Simulation summary

* Al₅AsSb₄ (R3m), +3% [11̄00] uniaxial strain: LDA volume 27.9 Å³ per atom
* černýite (Cu₂CdSnS₄): HSE12 volume 21.5 Å³ per atom
* Mo₃WN₄ (P6̄m2), -1.6% [112̄0] uniaxial strain: PET-OMat-S (machine-learned potential) volume 10.1 Å³ per atom
* SrNa₂SiS₃Se (Cm): HSE volume 23.4 Å³ per atom
* SiC (P3m1): r²SCAN volume 10.3 Å³ per atom [measured: SiC (R3m): volume 10.35 Å³/atom (diffraction)]
* LaZnAl (Imm2): SevenNet-0 (machine-learned potential) volume 23.5 Å³ per atom
* TlPS₃ (Immm): r²SCAN volume 25.6 Å³ per atom [measured: volume 24.65 Å³/atom (diffraction)]
* RbCl2 (I4/mmm): WC volume 34.5 Å³ per atom
* InAl₅As₄Bi₂ (P3m1): PET-OMAD-S (machine-learned potential) volume 26.3 Å³ per atom
* Rh₂B (Pnnm): SG4 volume 11.7 Å³ per atom
* Ca4SrO5 (I4/m): PET-MAD-S 1.6 (machine-learned potential) volume 14.5 Å³ per atom
* CdZr₃N (Pmmm): MACE-MPA-0 (machine-learned potential) volume 18.8 Å³ per atom
* LaInF₆ (Fm3̄m): GGA-PBEsol volume 21.2 Å³ per atom
* InGeS₃ (P3̄1m): LDA volume 22.1 Å³ per atom
* wurtzite InSb, biaxial ε∥ = -3%, (0001) plane: PET-OMAD-S (machine-learned potential) volume 33.2 Å³ per atom [measured: unstrained InSb (F-43m): volume 34.12 Å³/atom (diffraction)]
* SrCa₂LaNi (P4/mmm), biaxial ε∥ = -1.5%, (100) plane: r²SCAN volume 35.7 Å³ per atom
* CsYIn₂I₄Br₂ (P1), +2% [001] uniaxial strain: GGA-PBEsol volume 44.6 Å³ per atom
* GaAlN2 (R3m), at 6 GPa: PET-OMAD-S (machine-learned potential) volume 10.6 Å³ per atom
* tetragonal PtS, -1% [100] uniaxial strain: GGA-PBEsol volume 18.2 Å³ per atom [measured: unstrained PtS (P42/mmc): volume 18.36 Å³/atom (diffraction)]
* Ca2CuN2 (C2/m): r²SCAN volume 15.6 Å³ per atom
* NiRh₂Ga₃ (P4/mmm): PET-OMat-S (machine-learned potential) volume 13.5 Å³ per atom
* wurtzite ZnTe (P6₃mc), P = 2 GPa: GGA-PBEsol volume 27.0 Å³ per atom [measured: ZnTe (P63mc) at ambient pressure: volume 27.59 Å³/atom (diffraction)]
* Hf₄AlC₂As (P6̄m2): r2SCAN-L volume 16.2 Å³ per atom
* Ti₂SSeTe₂ (P3m1): LDA volume 21.9 Å³ per atom